Benchmark for B5H9 (I4mm)

Density
- calculated, rev-vdW-DF2: 0.835 g/cm³
- calculated, r2SCAN+rVV10: 0.82 g/cm³
- calculated, r2SCAN+D4: 0.81 g/cm³
- calculated, r²SCAN: 0.74 g/cm³
- measured: 0.76 g/cm³ (tetragonal, single crystal)

Volume
- calculated, r2SCAN+rVV10: 9.11 Å³/atom
- calculated, r2SCAN+D3(BJ): 8.907 Å³/atom
- calculated, optB88-vdW: 8.706 Å³/atom
- calculated, r2SCAN+D4: 9.28 Å³/atom
- calculated, r²SCAN: 10.05 Å³/atom
- measured: 9.85 Å³/atom (diffraction)